Simulation summary

ZnBeSi2O6 (C222)
functional: r²SCAN
calculated density: 3.06 g/cm3
decomposition energy (negative if stable): 31 meV/atom
cohesive energy Ec: 5.89 eV/atom

Zr-Ni-Cu compound ZrNi2Cu (Cmcm)
functional: r²SCAN
mean atomic volume: 13.3 Å3/atom

potassium silver vanadium sulfide KAg2VS4 (I-42m)
functional: GGA-PBE
calculated lowest direct bandgap: 0.25 eV

technetium nitride Tc2N (P63/mmc)
functional: r²SCAN
shear modulus μ: 181.1 GPa
tensile modulus: 466 GPa

rhodium iridium sulfide RhIr3S6 (Pc)
functional: r²SCAN
calculated density: 9.17 g/cm3
decomposition energy (negative if stable): -2 meV/atom
cohesive energy Ec: 4.99 eV/atom

Rb2AlS2I (Ama2)
functional: HSEsol
calculated bandgap energy: 4.22 eV

TiFeAl (Ama2)
functional: r²SCAN
current spin polarization P (maximized over direction): 0.0 %
largest altermagnetic splitting between spin-up and spin-down bands: 0.00 eV
avg. altermagnetic splitting ΔE_avg: 0.000 eV
energy of the lowest non-altermagnetic order relative to the lowest altermagnetic order: -22.3 meV per magnetic atom

LiTaO2 (R3m)
functional: r²SCAN
shear modulus μ: 90 GPa
tensile modulus: 230 GPa

Ca(O2)2 (Cmmm)
functional: r²SCAN
mean atomic volume: 13.7 Å3/atom

rubidium mercury fluoride RbHgF2 (I4/mmm)
functional: HSE
calculated bandgap energy: 1.43 eV

Ba3CaAu2Bi2 (P42/mcm)
functional: r²SCAN+rVV10
mean atomic volume: 33.1 Å3/atom

chromium fluoride CrF2 (P21/c)
functional: HSE06+D3
calculated lowest direct bandgap: 3.92 eV
calculated density: 3.87 g/cm3
experimental value: density = 3.79 g/cm³ (monoclinic)

U-Rh-Al compound URhAl (P-62m)
functional: r²SCAN
net magnetic moment μ: 0.00 μB per atom
experimental value: saturation moment per atom = 0.35 μB (single crystal, 2 K, SQUID magnetometry)

Cs2Li3I5 (C2/m)
functional: HSE
calculated lowest direct bandgap: 4.96 eV

lead oxide PbO (P4/nmm)
functional: GGA-PBE
mean atomic volume: 23.1 Å3/atom
experimental value: volume = 19.88 Å³/atom (300 K, diffraction)

Ti-Ni-Cu compound Ti2NiCu (Pmmn)
functional: GGA-PBE
mean atomic volume: 14.0 Å3/atom

indium aluminum phosphide InAl2P3 (Cmc21)
functional: HSE
calculated bandgap energy: 2.54 eV

K2BiScTe4 (R-3m)
functional: HSE
calculated bandgap energy: 1.88 eV

barium platinum selenide BaPt4Se6 (C2/m)
functional: HSE
calculated lowest direct bandgap: 1.47 eV

TlLaSe2 (Fm-3m)
functional: HSEsol
formation energy per atom: -1.43 eV/atom

Li3Sc3Ni2Sn3 (Imm2)
functional: r²SCAN
formation energy per atom: -0.53 eV/atom

Cd2As3I (C2/c)
functional: r²SCAN+D4
calculated density: 5.96 g/cm3
decomposition energy (negative if stable): -17 meV/atom

calcium iridium oxide Ca4IrO6 (R-3c)
functional: HSE
net magnetic moment μ: 0.09 μB per atom

terbium chromium silicide TbCr2Si2 (I4/mmm)
functional: r²SCAN
remark: 4f moments left out
net magnetic moment μ: 0.00 μB per atom